Q: What does PET-MAD-S 1.6+D3(BJ) (machine-learned potential) give for zirconium disulfide (P21/c)?
A: The volume is 20.5 Å^3/atom.

Q: What does LDA give for Zn4Sb2S (P4/mmm)?
A: The volume is 21.5 Å^3/atom.

Q: What does PBE give for AuSbS2 (C2/m)?
A: The volume is 22.0 Å^3/atom.

Task: estimate the vdW-DF-cx result for NbTi2N3 (Immm).
Answer: volume 9.9 Å^3/atom

Q: What does PBEsol give for Sn2SiGe3 (Cm)?
A: The volume is 25.9 Å^3/atom.

Task: estimate the rigid-ion Morse (force field) result for SnZn2GeO6 (R3) (ε_biax = +1.6% in the (10-10) plane).
Answer: volume 10.4 Å^3/atom

Task: estimate the SevenNet-0 (machine-learned potential) result for NbZrPb2O6 (P4/mmm).
Answer: volume 14.4 Å^3/atom

Q: What does PBEsol give for Al4Ni3Pt (R3) (+0.5% strain applied along the [0001] axis)?
A: The volume is 12.7 Å^3/atom.

Q: What does PBE give for ZnMgO2 (R-3m)?
A: The volume is 9.9 Å^3/atom.

Q: What does r2SCAN give for Al5Ta3 (Pmmm) (ε_biax = -1.2% in the (010) plane)?
A: The volume is 15.9 Å^3/atom.

Task: estimate the CHGNet 0.3.0 (machine-learned potential) result for cubic perovskite CaHfO3 (Pm-3m).
Answer: volume 13.8 Å^3/atom

Task: estimate the PBEsol result for Co6PtMn (P4/mmm) (remark: not the ground state).
Answer: volume 11.1 Å^3/atom

Q: What does PET-OMAD-S (machine-learned potential) give for GeBi2Se2Te2 (Imm2)?
A: The volume is 30.2 Å^3/atom.

Task: estimate the SevenNet-0+D3(BJ) (machine-learned potential) result for K2CO3 (P63/mmc) (+3% uniaxial strain along [0001]).
Answer: volume 16.8 Å^3/atom
Experiment gives unstrained K2CO3 (P21/c) a volume of 15.66 Å³/atom (diffraction).

Q: What does MACE-MPA-0 (machine-learned potential) give for CoFe6Mo (P-6m2)?
A: The volume is 11.8 Å^3/atom.

Q: What does PBE give for TaBiCa2O6 (Pmm2)?
A: The volume is 17.1 Å^3/atom.

Task: estimate the PBE result for Hf4C3N (R-3m).
Answer: volume 12.4 Å^3/atom

Task: estimate the PBE result for h-Al2Ti.
Answer: volume 16.0 Å^3/atom
When it is measured, the volume is 16.09 Å³/atom (diffraction).

Task: estimate the GFN1-xTB (tight binding) result for luberoite (Pt5Se4).
Answer: volume 19.6 Å^3/atom
Experiment gives it a volume of 18.35 Å³/atom (diffraction).

Task: estimate the PBEsol result for PTaO4 (Cmmm) (+1% strain applied along the [010] axis).
Answer: volume 9.5 Å^3/atom

Task: estimate the PBE result for ScB2N3 (Cm).
Answer: volume 10.5 Å^3/atom

Task: estimate the LDA result for TiSn2Se6 (R-3).
Answer: volume 22.9 Å^3/atom

Q: What does PET-OMAD-S (machine-learned potential) give for ZnAgCa (C2/m) (ε_biax = +0.75% in the (001) plane)?
A: The volume is 21.3 Å^3/atom.

Task: estimate the MACE-MPA-0 (machine-learned potential) result for ZrHfN (Cmmm).
Answer: volume 15.9 Å^3/atom